{"compound": "CH3N3O2Se", "space_group": "P-1, No. 2", "system": "on the lattice of CH3N3O2S", "method": "HISS", "computed Eg [eV]": 5.74}
{"compound": "UNTe", "space_group": "P4/nmm", "method": "LDA", "remark": "doubtful: it relaxed to a cell whose proportions differ from the given one's by over 8%", "cell volume per atom [Å³/atom]": 18.2, "expt.": "volume 19.16 Å³/atom (diffraction)"}
{"compound": "Al2GeS", "space_group": "I-42d", "method": "mBJ", "median ħω of optical transitions [eV]": 4.438}
{"compound": "EuPo", "space_group": "Fm-3m", "method": "r²SCAN", "density of electronic states g(E) within roughly 0.2 eV on either side of the Fermi level [states/eV per atom]": 1.446, "average vF [10⁵ m/s]": 0.476, "spin polarization around the Fermi energy [%]": 99.94, "highest spin moment of any atom [μ_B]": 6.587}